Computed values

compound  space group  case  experiment  method  remark  result
Zn2Cd3S3Te2  C2  -  -  DFT-r2SCAN  -  low-frequency dielectric constant 10.3
Cs2PdS2 (cesium palladium sulfide)  Immm  -  -  PET-OMAD-S (machine-learned potential)  -  Hill-averaged shear modulus GH 16.82 GPa; modulus of elasticity (Hill average) 43.32 GPa; isotropic Poisson ratio (VRH) 0.288; longitudinal wave velocity of the polycrystalline aggregate 3.297 km/s; vt (polycrystal) 1.799 km/s; Debye temperature (elastic) 197.0 K
Cu3Rh intermetallic  P63/mmc  -  -  DFT-r2SCAN  -  V/N 12.1 Å³ per atom
Pb2ZnO3 (lead zinc oxide)  Immm  -  -  DFT-r2SCAN  without LO-TO splitting  ω_max(Γ) 507 cm⁻¹
Al1 B4 N4 P1  R3m  -  -  DFT-PBEsol  -  Debye temperature (elastic) 1195 K
MgHgS2 (magnesium mercury sulfide)  R3m  -  -  DFT (LDA)  -  formation energy from the elements -0.90 eV per atom
Al4 As1 In1 Sb4  R3m  -  -  PET-OMAD-S (machine-learned potential)  -  bulk elastic modulus 50 GPa
AgMg2AlO4  I-42m  -  -  HISS  -  calculated lowest direct bandgap 4.490 eV; hole effective mass (harmonic mean over directions) 1.762 m_0
Ti2C  P-31m  -  -  DFT-PBEsol  doubtful  resistivity ρ at 300 K 159.0 μΩ cm
Br1 Mg1 Sb1 Te2  C2/m  lattice parameters set to MgSbSe2Br values  -  DFT-r2SCAN  without LO-TO splitting  ω_max(Γ) 358 cm⁻¹
Ti4TaC4 (titanium tantalum carbide)  I4/m  -  -  GFN1-xTB (tight binding)  without LO-TO splitting  ω_max(Γ) 656 cm⁻¹
Sr3Fe2O5 (strontium iron oxide)  Immm  P = 6 GPa  -  SevenNet-l3i5 (machine-learned potential)  -  V/N 14.2 Å³ per atom
BiN2F5  Immm  +1.2% shear strain between [010] and [100]  -  HSEsol  -  calculated band gap 4.37 eV
Zr4NiCu intermetallic  P4/mmm  -  -  DFT (LDA)  -  calculated band gap 0.00 eV
RuIn2 intermetallic  P4/mmm  -  -  DFT-PBEsol  -  formation energy from the elements -0.07 eV per atom
Nb3W intermetallic  Pm-3n  -  -  r2SCAN+SOC  -  D(E) averaged from about 0.4 eV below to about 0.4 eV above EF 1.131 states/eV per atom
NbWMo2Se8 (niobium tungsten molybdenum selenide)  Pmm2  -  -  HSE06+D3(BJ)  -  formation energy from the elements -0.77 eV per atom
Al1 As4 B1 Ga2  I-42m  -  -  DFT-r2SCAN  -  hole effective mass (harmonic mean over directions) 0.186 m_0
LiTiRhSn  F-43m  -  -  DFT (LDA)  -  V/N 14.6 Å³ per atom
TaAu intermetallic  P4/mmm  -  -  DFT-PBEsol  -  D(E) averaged from about 0.4 eV below to about 0.4 eV above EF 0.748 states/eV per atom; largest normal-mode wavenumber at the simulation cell's Brillouin-zone center 166.0 cm⁻¹
FeCoGe4 (iron cobalt germanide)  Cmmm  -  -  DFT-HSE06  -  net magnetic moment μ 0.28 Bohr magnetons per atom
CdZn2S2Se  C222  -  -  DFT-PBEsol  doubtful: two programs disagree under PBEsol  low-frequency dielectric constant 19.3
AgSn2 intermetallic  P63/mmc  -  -  MACE-MPA-0 (machine-learned potential)  -  formation energy from the elements 0.08 eV per atom
ZnCd2Se3 (zinc cadmium selenide)  P3m1  uniaxial [0001] strain of -2%  unstrained ZnCd2Se3 (alloy, P63mc): band gap 1.99 eV (295 K, photoluminescence)  RS-DDH  -  calculated lowest direct bandgap 1.701 eV
wurtzite ZnSe  -  ε_biax = -3% in the (10-10) plane  unstrained ZnSe (zincblende, F-43m): highest zone-centre phonon 207 cm⁻¹ (Raman scattering)  r2SCAN+D4  without LO-TO splitting  ω_max(Γ) 238 cm⁻¹
CsNaHgS2 (cesium sodium mercury sulfide)  I-4m2  -  -  DFT-PBEsol  without LO-TO splitting  ω_max(Γ) 275 cm⁻¹
BaMg3Te4  Pm-3m  -  -  DFT-r2SCAN  -  V/N 32.0 Å³ per atom
SrCaMgTe3 (strontium calcium magnesium telluride)  C2/c  -  -  DFT-HSE06  -  calculated band gap 2.49 eV
Na3HgF6 (sodium mercury fluoride)  R3  P = 12 GPa  -  DFT-HSE06  -  V/N 12.0 Å³ per atom
Ti2NiPtGe2 (titanium nickel platinum germanide)  P-4m2  -  -  MS0  -  V/N 16.0 Å³ per atom
Cs2 S2 Se1  Cmc21  -  -  N12  -  electron effective mass m* 0.64 m_0
Ge2 N2 O1  Cmc21  ε = +2% along [010], all other strain components zero  -  DFT-PBEsol  -  low-frequency dielectric constant 7.7